Simulation summary

crystal  space group  system  observed  theory  mean atomic volume [Å³ per atom]
GeSiC2  P-6m2  -2% uniaxial strain along [1-100]  -  PBE+D3  15
Li₈Se₃S  Pm-3m  -  -  PET-OMAD-S (machine-learned potential)  17
Mo₂RhCu  P4mm  -  -  DFT-PBEsol  14
Pb4TeSe3  Pm-3m  -  -  DFT (LDA)  29
body-centered cubic vanadium  -  +0.75% equibiaxial strain in (110)  unstrained V (Im-3m): volume = 13.73 Å³/atom (diffraction)  DFT-PBEsol  13
B2 CaCd  -  -  -  DFT-r2SCAN  28
fcc calcium  Fm-3m  under an applied pressure of 6 GPa  Ca (Fm-3m) at ambient pressure: volume = 43.93 Å³/atom (298 K, diffraction)  DFT-PBEsol  32
InBNAs  R3m  -  -  DFT (LDA)  13
GaAl₃As₄  P-43m  -  -  DFT-PBEsol  23
WMo  P2₁/m  -  -  PET-OMAD-S (machine-learned potential)  16
BeTe  F-43m  -  -  SCAN  22
2H-silver  -  -  volume = 17.81 Å³/atom (diffraction)  DFT (LDA)  16
cubic zirconium nitride  -  under an applied pressure of 5 GPa  ZrN (Fm-3m) at ambient pressure: volume = 11.99 Å³/atom (diffraction)  DFT-r2SCAN  12
CuAl₂ (copper dialuminide)  P4/mmm  -  CuAl2 (I4/mcm): volume = 14.96 Å³/atom (diffraction)  DFT-PBEsol  16
rock salt calcium sulfide  -  -  volume = 23.03 Å³/atom (diffraction)  DFT-PBE  23
Pd  Fm-3m  -  volume = 14.75 Å³/atom (diffraction)  DFT-r2SCAN  15
Cu₂RhPt  P4mm  -  -  PET-MAD-S 1.6 (machine-learned potential)  13
yuanjiangite (AuSn)  -  -  volume = 22.35 Å³/atom (diffraction)  DFT-r2SCAN  23
LiTlO2  I41/amd  -  -  PET-OMat-S (machine-learned potential)  13
CdZnSe₂  P-4m2  -  -  DFT-r2SCAN  26
TiRuAl  I4mm  -  -  DFT-PBEsol  14
2H-silver gallium oxide  -  -  AgGaO2 (Pna21): volume = 13.59 Å³/atom (293 K, diffraction)  WC  12
zinc-blende BeSe  F-43m  +1.2% uniaxial strain along [110]  -  SCAN  17
HfPtSi  F-43m  -1.2% equibiaxial strain in (001)  unstrained HfPtSi (Pnma): volume = 15.91 Å³/atom (diffraction)  vdW-DF-C09  18